First-principles data

| compound | space group | case | experiment | functional | remark | result |
|---|---|---|---|---|---|---|
| Ni4SiGe3 | #6 | - | - | GGA-PBEsol | - | density of states within about 0.2 eV of the Fermi level 0.268 states/eV per atom |
| Pd3Au3Sn2 | #25 | -0.8% biaxial strain in the (001) plane | - | r²SCAN | - | density of states within about 0.2 eV of the Fermi level 0.374 states/eV per atom; energy relative to the unstrained cell 0.801 meV/atom; mean in-plane stress, positive in tension -0.858 GPa |
| WPtP2F2 | #156 | at 1.5 GPa | - | GGA-PBE | doubtful | density of states within about 0.2 eV of the Fermi level 0.304 states/eV per atom |
| CSi7 | #6 | -1.5% uniaxial strain along [100] | - | GGA-PBE | - | density of states within about 0.2 eV of the Fermi level 0.079 states/eV per atom; energy relative to the unstrained cell 3.052 meV/atom; uniaxial stress, positive in tension -3.611 GPa |
| Ba2FeMoSe6 | I4/m | - | - | GGA-PBEsol | doubtful | density of states within about 0.2 eV of the Fermi level 0.501 states/eV per atom; spin polarisation near the Fermi level -67.21 %; largest spin moment on one atom 2.522 μB |
| PdFe | #123 | on the lattice of NiFe | unstrained PdFe (disordered fcc, Fm-3m): ordered moment = 2.85 μB (for Fe, atomically disordered, neutron diffraction) | GGA-PBE | - | density of states within about 0.2 eV of the Fermi level 0.617 states/eV per atom; mean Fermi velocity 4.747 10⁵ m/s; spin polarisation near the Fermi level -8.90 %; largest spin moment on one atom 2.550 μB |
| TiNiSi4 | R-3m | - | - | GGA-PBE | - | density of states within about 0.2 eV of the Fermi level 0.342 states/eV per atom |
| TaNbN | #156 | +1% uniaxial strain along [0001], other dimensions held | - | GGA-PBE | - | density of states within about 0.2 eV of the Fermi level 0.412 states/eV per atom; mean Fermi velocity 6.099 10⁵ m/s; energy relative to the unstrained cell 1.700 meV/atom; uniaxial stress, positive in tension 4.005 GPa |
| CoPd | P4/mmm | - | CoPd (alloy, Fm-3m): ordered moment = 2 μB (for Co, neutron diffuse scattering) | LDA | - | density of states within about 0.2 eV of the Fermi level 1.207 states/eV per atom; mean Fermi velocity 3.440 10⁵ m/s; spin polarisation near the Fermi level -73.32 %; largest spin moment on one atom 1.734 μB |
| RuCoAl2 | P4/mmm | +2% uniaxial strain along [110], other dimensions held | - | r²SCAN | - | density of states within about 0.2 eV of the Fermi level 0.449 states/eV per atom; mean Fermi velocity 5.172 10⁵ m/s |
| PtPd3Ni2Si3 | Amm2 | - | - | optB88-vdW | - | density of states within about 0.2 eV of the Fermi level 0.214 states/eV per atom |
| CoZr3Ni2Si3 | #156 | - | - | r²SCAN | - | density of states within about 0.2 eV of the Fermi level 0.545 states/eV per atom |
| Mg7Sn | P-6m2 | - | - | vdW-DF-cx | - | density of states within about 0.2 eV of the Fermi level 0.454 states/eV per atom |
| Au2PbPSb | Amm2 | - | - | LDA | - | density of states within about 0.2 eV of the Fermi level 0.392 states/eV per atom |
| Ru2Pt2GeSi3 | #6 | - | - | GGA-PBE | doubtful | density of states within about 0.2 eV of the Fermi level 0.114 states/eV per atom |
| TiRu | #129 | - | - | r²SCAN | - | density of states within about 0.2 eV of the Fermi level 0.777 states/eV per atom; mean Fermi velocity 3.543 10⁵ m/s |
| LaNi2P2 | #139 | +1% uniaxial strain along [110] | - | GGA-PBE | - | density of states within about 0.2 eV of the Fermi level 0.388 states/eV per atom; energy relative to the unstrained cell 0.733 meV/atom; uniaxial stress, positive in tension 1.530 GPa |
| NaGaSSe | - | sheet, on the lattice of InGaSSe | - | GGA-PBEsol | - | density of states within about 0.2 eV of the Fermi level 1.376 states/eV per atom |
| Ge2Ga2Te5 | #164 | - | - | GGA-PBEsol | - | density of states within about 0.2 eV of the Fermi level 0.374 states/eV per atom |
| CuO | #131 | +2% uniaxial strain along [110], other dimensions held | - | r²SCAN | - | density of states within about 0.2 eV of the Fermi level 0.551 states/eV per atom; mean Fermi velocity 2.963 10⁵ m/s; energy relative to the unstrained cell 2.130 meV/atom; uniaxial stress, positive in tension 3.196 GPa |
| V2InC | #194 | -3% biaxial strain in the (0001) plane | - | GGA-PBEsol | - | density of states within about 0.2 eV of the Fermi level 0.607 states/eV per atom; energy relative to the unstrained cell 27.88 meV/atom; mean in-plane stress, positive in tension -11.90 GPa |
| Hf3Bi | P63/mmc | - | - | GGA-PBEsol | - | density of states within about 0.2 eV of the Fermi level 1.220 states/eV per atom |
| MnTe | P63/mmc | at 1 GPa | - | LDA | doubtful | density of states within about 0.2 eV of the Fermi level 0.295 states/eV per atom |
| RuCoNiSi6 | #156 | -0.75% biaxial strain in the (0001) plane | - | GGA-PBEsol | - | density of states within about 0.2 eV of the Fermi level 0.338 states/eV per atom |